First-principles data

Calculations on a two-dimensional crystal of AlSb (+1.5% uniaxial strain in its plane, at right angles to a shortest lattice vector) with PBEsol yield a work function of 4.2 eV.
Calculations on MgZnGe2O6 (R3) with PBE (remark: doubtful: it includes the strain energy of another functional's geometry) yield an energy of formation of -1.8 eV per atom.
Calculations on NaLiSnMoO₆ (R3) with PBEsol yield a lowest optical phonon at the zone centre (negative if imaginary) of -30.67 cm⁻¹.
Calculations on GaAlN2 (R-3m) (at 6 GPa) with HSE06@PBE yield a calculated smallest direct gap of 4.402 eV.
With PET-MAD-S 1.6 (machine-learned potential), we obtain for Cs₂PbSnI₆ (P4/mmm) a shear modulus (Hill average) of 7.49 GPa, a Young's modulus (Hill average) of 19.35 GPa, an elastic constant C11 of 36.97 GPa, an elastic constant C12 of 4.70 GPa, an elastic constant C13 of 4.83 GPa and an elastic constant C33 of 36.96 GPa.
With LDA, we obtain for CaMn2S3 (P-3m1) a net moment of 1.5 μB per atom.
Calculations on Cd₃Zn₃SSe₅ (P3m1) with MACE-MPA-0+D3(BJ) (machine-learned potential) (remark: without LO-TO splitting) yield a top optical phonon of 306 cm⁻¹.
With LAK, we obtain for TiTaSiGe (Pmmn) a density of states within about 0.2 eV of the Fermi level of 0.409 states/eV per atom.
Calculations on CsBiF₄ (R-3m) (at 6 GPa) with PBEsol yield a mean electron mass of 1.22 electron masses.
Calculations on HfZrO₄ (P2₁/c) with PBEsol yield a shear modulus (Hill average) of 98.72 GPa, a Young's modulus (Hill average) of 257.0 GPa, an energy relative to the Pmmn structure of 30.71 meV/atom, a Poisson's ratio (Hill average) of 0.302 and a longitudinal speed of sound in a polycrystal of 6.885 km/s.
With SevenNet-0 (machine-learned potential), we obtain for In₂GaAl₃N₆ (Cm) (remark: without LO-TO splitting) a top optical phonon of 696 cm⁻¹.
Calculations on a sheet of Ga4Se3S (+0.5% biaxial strain in its plane) with PET-OMat-S (machine-learned potential) yield an energy relative to the unstrained cell of 0.427 meV/atom and a mean in-plane stress, positive in tension of 0.439 N/m.
Calculations on B2 VRu (Pm-3m) with PET-OMat-S (machine-learned potential) yield a volume of 14 Å³ per atom. Experiment gives VRu (Pm-3m) a volume of 13.50 Å³/atom (diffraction).
Calculations on MoRe₃ (Pmm2) with PBEsol yield a lattice constant a of 2.759 Å, a lattice constant b of 4.487 Å, a lattice constant c of 4.777 Å, a density of 18.38 g/cm³, a mean distance to the nearest neighbour of 2.749 Å and a shortest distance from Mo to another atom of 2.750 Å.
Calculations on BaMg2Bi2 (P-3m1) (-1.5% biaxial strain in the (0001) plane) with PBE yield a lattice constant a of 4.845 Å, a lattice constant c of 8.408 Å, a density of 5.866 g/cm³, a mean distance to the nearest neighbour of 3.082 Å, a shortest distance from Ba to its first shell of neighbours of 3.577 Å and a longest distance from Ba to its first shell of neighbours of 3.577 Å. As measured, unstrained BaMg2Bi2 (Al2CaSi2 type, P-3m1) has a = 4.86, c = 8.22 Å (X-ray diffraction) and a density of 5.95 g/cm³ (X-ray density).
Calculations on LiNiO2 (P4/mmm) (+0.75% biaxial strain in the (110) plane) with SevenNet-0 (machine-learned potential) yield an energy relative to the unstrained cell of 0.769 meV/atom and a mean in-plane stress, positive in tension of 1.945 GPa.
With PBE, we obtain for rocksalt LaP (Fm-3m) (+2.4% biaxial strain in the (001) plane) (remark: without LO-TO splitting) a top optical phonon of 179 cm⁻¹.
Calculations on CrTi₂HfN₄ (Pmmm) (+2% biaxial strain in the (001) plane, other dimensions held) with rVV10 yield a net moment of 0.2 μB per atom.
Calculations on Cs2CrS2 (Ibam) with LDA yield a density of states within about 0.2 eV of the Fermi level of 0.556 states/eV per atom, a spin polarisation near the Fermi level of 99.83 % and a largest spin moment on one atom of 3.099 μB.
Calculations on Sc₂TaNbSe₆ (R3) with r²SCAN yield a density of states within about 0.2 eV of the Fermi level of 0.481 states/eV per atom.
With PBE, we obtain for SiSe2 (Ibam) a calculated band gap of 1.5 eV. When SiSe2 (phase not stated) is measured, the band gap is 2.4 eV.
With revTPSS, we obtain for Pb₃GeSn₂ (Imm2) (+1.5% shear strain between [100] and [010]) a calculated band gap of 0.0 eV.
Calculations on PbZrO₃ (Amm2) (+1.6% biaxial strain in the (001) plane, other dimensions held) with CHGNet 0.3.0+D3(BJ) (machine-learned potential) yield an energy relative to the unstrained cell of 7.242 meV/atom and a mean in-plane stress, positive in tension of 4.548 GPa.
With vdW-DF2, we obtain for NiO (P4/nmm) (on the lattice of SnO) a net moment of 0.7 μB per atom.